LDA gives 4H-SiC (P63mc) (at 2.5 GPa) a volume per atom of 10.0 A^3/atom. Experiment gives SiC (R3m) at ambient pressure a volume of 10.33 Å³/atom (diffraction).
HSE12s gives TaW2Mo (No. 6) a volume per atom of 16.1 A^3/atom.
r2SCAN gives Sr2MgCrO6 (No. 87) a volume per atom of 11.5 A^3/atom.
HSE06 gives chalcopyrite Ga2AsP (I-42d) a volume per atom of 21.6 A^3/atom.
BEEF-vdW gives HfPdCuSi2 (I-4m2) a volume per atom of 15.1 A^3/atom.
PBEsol gives Na2Ag2SeTe (No. 187) a volume per atom of 23.7 A^3/atom.
B1WC predicts that FrRb2Ag3P2 (R-3m) has a volume per atom of 28.7 A^3/atom.
SCAN+rVV10 gives fcc Au a volume per atom of 17.0 A^3/atom. In experiments on Au (Fm-3m), the volume is 16.88 Å³/atom (293 K, diffraction).
PET-MAD-S 1.6 (machine-learned potential) predicts that Ca2SnO4 (No. 55) has a volume per atom of 13.0 A^3/atom. When it is measured, the volume is 13.02 Å³/atom (diffraction).
PBEsol gives Lu2C3N6 (No. 155) (+0.75% (10-10) biaxial strain) a volume per atom of 15.1 A^3/atom. When unstrained Lu2C3N6 (R32) is measured, the volume is 15.16 Å³/atom (293 K, diffraction).
PBEsol gives Zr2Al (No. 140) a volume per atom of 20.4 A^3/atom.
PET-MAD-S 1.6 (machine-learned potential) predicts that Ta2MoSi (No. 40) has a volume per atom of 15.8 A^3/atom.
SevenNet-0 (machine-learned potential) predicts that VNbMoP3 (R3) (+0.8% biaxial strain in the (0001) plane) has a volume per atom of 14.9 A^3/atom.
r2SCAN gives InAl3N2As2 (No. 8) a volume per atom of 16.8 A^3/atom.
LDA gives Ta2VRh (No. 123) a volume per atom of 15.0 A^3/atom.
r2SCAN+rVV10 predicts that HfTi5Fe4Ni2 (No. 139) has a volume per atom of 13.2 A^3/atom.
PBEsol gives Mg2BeHgZn2S6 (No. 5) a volume per atom of 20.1 A^3/atom.
HSE06 gives quartz-type GeO2 a volume per atom of 14.1 A^3/atom. As measured, it has a volume of 13.53 Å³/atom (diffraction).
PBEsol predicts that Ti2Zr2GeSi (No. 99) has a volume per atom of 17.7 A^3/atom.
GFN1-xTB (tight binding) gives Sn3Ge2 (No. 160) a volume per atom of 29.5 A^3/atom.
r2SCAN predicts that CaAl2Si2-type BaCd2As2 has a volume per atom of 27.8 A^3/atom.
HSE12s predicts that Si5C3 (R3m) (+1% uniaxial strain along [0001]) has a volume per atom of 12.3 A^3/atom.
PBEsol predicts that Rh2CdHg3 (No. 65) (+3% [010] uniaxial strain) has a volume per atom of 17.6 A^3/atom.
PBEsol predicts that TaRu5Si4 (No. 123) (-1.5% (110) biaxial strain) has a volume per atom of 12.7 A^3/atom.